First-principles data

Compound	Space group	Theory	Remark	Result	observed
Heusler Co₂TiSi	-	r2SCAN meta-GGA	-	energy of formation -0.7 eV/atom	formation enthalpy = -245 kJ/mol, or -0.636 eV per atom (give or take 0.018, at 298 K, by direct synthesis calorimetry)
mercurous fluoride (HgF)	I4/mmm	revPBE+D3	-	energy of formation -1.1 eV/atom	formation enthalpy = -246.2 kJ/mol, or -1.276 eV/atom (298 K)
TiAu2	I4/mmm	AM05	-	spin moment of Ti 0.00 μB	-
Tl	P63/mmc	r2SCAN+rVV10	-	bulk modulus 37 GPa	bulk modulus = 36.6 GPa (piston-cylinder compression)
CuSiO3·H2O	R-3	r2SCAN meta-GGA	-	lattice constant a 14.574 Å; lattice constant c 7.747 Å	a = 14.61, c = 7.8 Å (dioptase (phenacite type))
Cs2Ba3(P2O7)2	P212121	DFT (PBE)	-	calculated least direct gap 4.77 eV	-
chalcopyrite CuInS2	I-42d	r2SCAN0	-	highest phonon at Γ with LO-TO splitting 362 cm⁻¹	-
CdMoTeO6	P-421m	r2SCAN0	-	volume 14 Å³/atom	volume = 14.05 Å³/atom (diffraction)
BaMn2Sb2	I4/mmm	vdW-DF3-opt2	in its own antiferromagnetic order	net moment 0.0 μB/atom	-
zircon-type YAsO4	I41/amd	HSE06+D3	-	lattice constant a 7.008 Å; lattice constant c 6.260 Å	a = 7.044, c = 6.248 Å (zircon)
scheelite-type LLF	-	HSE06 hybrid DFT	-	volume 12 Å³/atom	-
orthorhombic europium(III) fluoride	-	AM05	-	volume 13 Å³/atom	volume = 12.74 Å³/atom (diffraction)